DFT results

HSE06+D3 run on HgB2C8N8 (P-3m1), +1.5% biaxial strain in the (0001) plane (remark: without LO-TO splitting) finished: highest Γ-point phonon frequency = 2413 cm⁻¹
r2SCAN run on Na2TlPS4 (I-42m) (remark: without LO-TO splitting) finished: highest Γ-point phonon frequency = 530 cm⁻¹
PBEsol run on Ba2ZnTeO6 (Fm-3m) (remark: without LO-TO splitting) finished: highest Γ-point phonon frequency = 686 cm⁻¹
r2SCAN run on SrClBr (R-3m), +0.5% biaxial strain in the (11-20) plane (remark: without LO-TO splitting) finished: highest Γ-point phonon frequency = 175 cm⁻¹
LDA run on MgTi2Sn (P4/mmm) (remark: without LO-TO splitting) finished: highest Γ-point phonon frequency = 307 cm⁻¹
WC run on Mg3SnO (Pm-3m) (remark: without LO-TO splitting) finished: highest Γ-point phonon frequency = 320 cm⁻¹
HSE06+D3(BJ) run on InSbS3 (Cmc2_1) (remark: without LO-TO splitting) finished: highest Γ-point phonon frequency = 334 cm⁻¹
HSE06 run on BeCd2O3 (Imm2), -2.4% biaxial strain in the (001) plane, other dimensions held (remark: without LO-TO splitting) finished: highest Γ-point phonon frequency = 816 cm⁻¹
PBEsol run on MgAs2O6 (P-31m), -2.4% uniaxial strain along [11-20] (remark: without LO-TO splitting) finished: highest Γ-point phonon frequency = 739 cm⁻¹
rigid-ion Morse (force field) run on SrZnO2 (R-3m) (remark: doubtful: it relaxed to a cell whose proportions differ from the given one's by over 8%; without LO-TO splitting) finished: highest Γ-point phonon frequency = 792 cm⁻¹
r2SCAN run on AgCd2InSe2S2 (Fmm2), on the lattice of NaCd2InSe2S2 (remark: without LO-TO splitting) finished: highest Γ-point phonon frequency = 277 cm⁻¹
PBEsol run on RhCo2Al4 (R-3m) (remark: without LO-TO splitting) finished: highest Γ-point phonon frequency = 379 cm⁻¹
HSE06 run on NaLi2F3 (Immm) (remark: without LO-TO splitting) finished: highest Γ-point phonon frequency = 511 cm⁻¹
GAM run on TlPN2 (Fd-3m), on the lattice of CsPN2 (remark: without LO-TO splitting) finished: highest Γ-point phonon frequency = 1129 cm⁻¹
PET-MAD-S 1.6 (machine-learned potential) run on InAlS2 (C2/c), on the lattice of InAlSe2 (remark: without LO-TO splitting) finished: highest Γ-point phonon frequency = 480 cm⁻¹
r2SCAN+D3(BJ) run on Tl2Ga2S3Te (P3m1), at 0.5 GPa (remark: without LO-TO splitting) finished: highest Γ-point phonon frequency = 280 cm⁻¹
PBEsol run on HfSnGe2O8 (Cmmm) (remark: without LO-TO splitting) finished: highest Γ-point phonon frequency = 792 cm⁻¹
r2SCAN run on W5Pt (Cmmm) (remark: without LO-TO splitting) finished: highest Γ-point phonon frequency = 202 cm⁻¹
PET-OMAD-S (machine-learned potential) run on Sc4Zn3AgSn4 (Imm2) (remark: without LO-TO splitting) finished: highest Γ-point phonon frequency = 240 cm⁻¹
r2SCAN run on MgY3N (Pm-3m), +3% biaxial strain in the (001) plane (remark: without LO-TO splitting) finished: highest Γ-point phonon frequency = 372 cm⁻¹
PET-OMat-S (machine-learned potential) run on LaRu2Si2N (I4/mmm), +3% uniaxial strain along [110] (remark: without LO-TO splitting) finished: highest Γ-point phonon frequency = 971 cm⁻¹
PET-OMAD-S (machine-learned potential) run on HgZn3S3Se (R3m) (remark: without LO-TO splitting) finished: highest Γ-point phonon frequency = 331 cm⁻¹
PBEsol run on TaTi2SiC4 (P3m1) (remark: without LO-TO splitting) finished: highest Γ-point phonon frequency = 753 cm⁻¹
PBEsol run on LaOH (R-3m), on the lattice of AcOH (remark: without LO-TO splitting) finished: highest Γ-point phonon frequency = 722 cm⁻¹
WC run on LuAgO (P4/nmm) (remark: without LO-TO splitting) finished: highest Γ-point phonon frequency = 581 cm⁻¹
PET-MAD-S 1.6 (machine-learned potential) run on LaMgAg (I4/mmm) (remark: doubtful: it relaxed to a cell whose proportions differ from the given one's by over 8%; without LO-TO splitting) finished: highest Γ-point phonon frequency = 255 cm⁻¹
r2SCAN run on B5N3P2 (Imm2) (remark: without LO-TO splitting) finished: highest Γ-point phonon frequency = 1075 cm⁻¹
PET-MAD-S 1.6 (machine-learned potential) run on Ca4SbTe2Cl (I4/mmm) (remark: without LO-TO splitting) finished: highest Γ-point phonon frequency = 190 cm⁻¹
PBEsol run on Ca6S5Te (C2/m) (remark: without LO-TO splitting) finished: highest Γ-point phonon frequency = 279 cm⁻¹
r2SCAN run on InNbO4 (F-43m), on the lattice of YNbO4 (remark: without LO-TO splitting) finished: highest Γ-point phonon frequency = 875 cm⁻¹ [experiment: unstrained InNbO4 (P2/c): highest zone-centre phonon = 817 cm⁻¹ (powder, Raman spectroscopy)]
PET-MAD-S 1.6 (machine-learned potential) run on CaZn2O3 (P6_3mc) (remark: without LO-TO splitting) finished: highest Γ-point phonon frequency = 613 cm⁻¹
r2SCAN run on Cd3S2Te (P3m1) (remark: without LO-TO splitting) finished: highest Γ-point phonon frequency = 288 cm⁻¹